In3Se2S (Cm, no. 8) by PET-MAD-S 1.6+D3(BJ) (machine-learned potential) -> volume 28 Å³/atom
Ta2HfC3 (I4/mmm) by GGA-PBE -> volume 12 Å³/atom
InGaAlP3 (P3m1, no. 156) by GGA-PBE -> volume 23 Å³/atom
bismuth oxyselenide (I4/mmm, no. 139) by GGA-PBE -> volume 19 Å³/atom [expt.: volume = 18.49 Å³/atom (diffraction)]
PtNi2Cu2Al5 (P3m1, no. 156) by EAM (force field) -> volume 15 Å³/atom
normal spinel lithium tetrachlorozincate by PBE+D3 -> volume 20 Å³/atom [expt.: volume = 19.77 Å³/atom (diffraction)]
gamma-HAlO2 (Cmc21, no. 36) by MACE-MPA-0+D3(BJ) (machine-learned potential) -> volume 8 Å³/atom [expt.: volume = 8.16 Å³/atom (diffraction)]
HfVSe4 (C2/m, no. 12) by PBE+D3(BJ) -> volume 22 Å³/atom
KTlAg6Se4 (Cm, no. 8) by r²SCAN -> volume 24 Å³/atom
PtNiCu2 (C2/m, no. 12) by GGA-PBEsol -> volume 12 Å³/atom
Y2Sc2InGa2N7 (Imm2, no. 44) by r²SCAN -> volume 12 Å³/atom
NaYSeS (Cm, no. 8) by r²SCAN -> volume 24 Å³/atom
AuCuHgI4 (P222, no. 16) by MACE-MPA-0 (machine-learned potential) -> volume 38 Å³/atom
luzonite Al0.25Ga0.75As by r²SCAN+D3(BJ) -> volume 23 Å³/atom
ZrMoN2 (P-6m2, no. 187) by GGA-PBEsol -> volume 11 Å³/atom
ordered Al0.25In0.25Ga0.5As (P-42m, no. 111) by PET-OMat-S+D3(BJ) (machine-learned potential) -> volume 24 Å³/atom
Cu2SnS3 (Cc) by PET-MAD-S 1.6 (machine-learned potential) -> volume 20 Å³/atom [expt.: volume = 20.06 Å³/atom (293 K, diffraction)]
GeSb2S2Te2 (R3m, no. 160) by rVV10 -> volume 28 Å³/atom
Ta2Se3S2 (C2/m, no. 12) by vdW-DF-cx -> volume 22 Å³/atom
Hf2ZrSe4Te2 (C2/m, no. 12) by rev-vdW-DF2 -> volume 27 Å³/atom
LuSc7Te (P-6, no. 174) by SevenNet-0 (machine-learned potential) -> volume 25 Å³/atom
ordered PbSe0.5S0.5 (C2/m, no. 12) by PET-OMAD-S (machine-learned potential) -> volume 27 Å³/atom
ZnI2O6 (P3, no. 143) by PBE+D3(BJ) -> volume 14 Å³/atom
Ga2PSb (P3m1) by SevenNet-0 (machine-learned potential) -> volume 25 Å³/atom
cuprite (cuprous oxide) by rigid-ion Morse (force field) -> volume 13 Å³/atom [expt.: volume = 12.96 Å³/atom (diffraction)]
K2BiSbF12 (Cmmm) by DFT-LDA -> volume 16 Å³/atom
ordered Al0.5Ga0.5As (P3m1, no. 156) by PET-MAD-S 1.6 (machine-learned potential) -> volume 23 Å³/atom
Sr3HfTi2O9 (P-3m1) by GGA-PBE -> volume 13 Å³/atom
In3As2Sb (F222, no. 22) by GGA-PBEsol -> volume 30 Å³/atom
ordered BeBr0.5Cl1.5 (Cm, no. 8) by PBEsol+D3 -> volume 22 Å³/atom
ordered Hg0.6Zn0.4Se0.2Te0.8 (Cm, no. 8) by GGA-PBE -> volume 32 Å³/atom
3C-gallium phosphide by GGA-PBEsol -> volume 20 Å³/atom [expt.: volume = 20.24 Å³/atom (diffraction)]